Computed values

When tetragonal ScAg8 (space group No. 139) is calculated with hybrid DFT (HSE06), the computed band gap is 0.00 eV.

When the (10-10) surface of hexagonal Ta2Ni3Al (space group No. 194) (t_film = 4.2 Å) is calculated with v2-sregTM, the computed band gap is 0.00 eV.

When monoclinic Hf5In2 (space group No. 12) is calculated with DFT (r2SCAN), the computed band gap is 0.00 eV.

We ran hybrid DFT (HSE06) on the (11-20) surface of rhombohedral Hf2InN (space group No. 160) (t_film = 6.4 Å) and found that its computed band gap is 0.00 eV.

When orthorhombic CaRuGa2 (space group No. 62) is calculated with DFT (r2SCAN), the computed band gap is 0.00 eV.

When a sheet of LaHCl2 (space group R3m) (3 layers) is calculated with rev-vdW-DF2, the computed band gap is 4.00 eV.

We ran hybrid DFT (HSE06) on the (001) surface of monoclinic Y2Ta2C3 (space group No. 12) (t_film = 10.9 Å) and found that its computed band gap is 0.00 eV.

We ran HISS+SOC on orthorhombic NaCa3Bi2H (space group No. 71) and found that its computed band gap is 1.26 eV.

When trigonal MgHf2Ni4Al (space group No. 164) is calculated with hybrid DFT (HSE06), the computed band gap is 0.00 eV.

We ran DFT (PBEsol) on tetragonal LiAgSO4 (space group No. 82) and found that its computed band gap is 2.71 eV.

When the (10-10) surface of hexagonal lithium iodate (LiIO3) (space group No. 173) (t_film = 4.7 Å) is calculated with HSE06@PBE, the computed band gap is 5.89 eV. In the lab, bulk LiIO3 (P63) shows a band gap of 4.0 eV (room-temperature experimental gap).

We ran HSEsol on monoclinic Ga5NPAs3 (space group No. 8) and found that its computed band gap is 0.55 eV.